* monoclinic Cu₂GeS₃, (100)-plane biaxial strain: -2%: HSE theoretical band gap 1.6 eV [experiment: unstrained Cu2GeS3 (Cc): band gap = 1.59 eV (exciton photoluminescence)]
* CsTaF₆ in R3̄, no. 148, at the lattice parameters of TlTaF₆: HSE theoretical band gap 8.7 eV
* U₂Ni₃Al in P6₃/mmc, no. 194: OFR2 theoretical band gap 0.0 eV
* CuTePSe in R3m, no. 160: r²SCAN theoretical band gap 0.1 eV
* Zn₄TeSSe₂ in P1, no. 1: HSE theoretical band gap 1.9 eV
* YAlCO in R3̄m, no. 166, uniaxial [112̄0] strain of -0.8%: HSE theoretical band gap 1.2 eV
* SiSe2 in Pa-3: HSE06+D3(BJ) theoretical band gap 0.0 eV [experiment: SiSe2 (phase not stated): band gap = 2.4 eV]
* pyrite-type PbO2 in Pa-3, +0.5% biaxial strain in the (001) plane: mBJ theoretical band gap 0.0 eV [experiment: unstrained PbO2 (β, P42/mnm): optical gap = 1.7 eV]